{"formula": "CrP4", "sg": "C2/c", "xc": "vdW-DF2", "sound velocity, longitudinal [km/s]": 6.44, "transverse sound velocity [km/s]": 3.81, "characteristic Debye temperature Θ [K]": 463}
{"formula": "calcium tetraborate", "sg": "P21/c, No. 14", "xc": "revTPSS", "cell parameter a [Å]": 7.892, "lattice parameter b [Å]": 9.909, "length of lattice vector c [Å]": 14.458, "unit-cell angle β [degrees]": 121.16}
{"formula": "NbAu2", "sg": "P6/mmm, No. 191", "xc": "r²SCAN", "cell parameter a [Å]": 4.668, "lab value": "a = 4.61, c = 2.72 Å (diffraction)"}
{"formula": "platinum", "xc": "HSE", "cell parameter a [Å]": 3.934, "lab value": "a = 3.915 Å (fcc, 291 K)"}
{"formula": "C11b molybdenum disilicide", "xc": "revPBE", "bulk modulus [GPa]": 201, "lab value": "bulk modulus 210 GPa"}
{"formula": "Sr2CuO2Br2", "sg": "I4/mmm, No. 139", "xc": "revPBE+D3", "cell parameter a [Å]": 3.994, "length of lattice vector c [Å]": 16.884, "lab value": "a = 3.991, c = 17.136 Å (single crystal, single-crystal X-ray diffraction)"}
{"formula": "aluminum nitride", "case": "on the r2SCAN structure", "xc": "HSE06 with spin-orbit coupling", "theoretical smallest direct gap [eV]": 5.60, "lab value": "band gap 6.0 eV (wurtzite, 300 K)"}
{"formula": "MnGeAs2", "sg": "I-42d", "xc": "r²SCANh", "remark": "in its own antiferromagnetic order", "total magnetic moment per atom [μ_B/atom]": 0.00}
{"formula": "antimonselite (antimony selenide)", "xc": "r²SCAN", "remark": "the highest polar mode's", "ν_TO(Γ) [cm⁻¹]": 234}
{"formula": "copper iron sulfide", "sg": "I-42d, No. 122", "xc": "rev-vdW-DF2", "cell parameter a [Å]": 5.227, "length of lattice vector c [Å]": 10.305, "lab value": "a = 5.29 Å (chalcopyrite, 298 K)"}
{"formula": "normal spinel magnesium aluminate", "xc": "r²SCAN+D3", "highest zone-centre mode frequency (LO/TO splitting included) [cm⁻¹]": 863}
{"formula": "ZrSe3", "sg": "P21/m", "xc": "OFR2", "ΔE_f [eV atom⁻¹]": -1.17}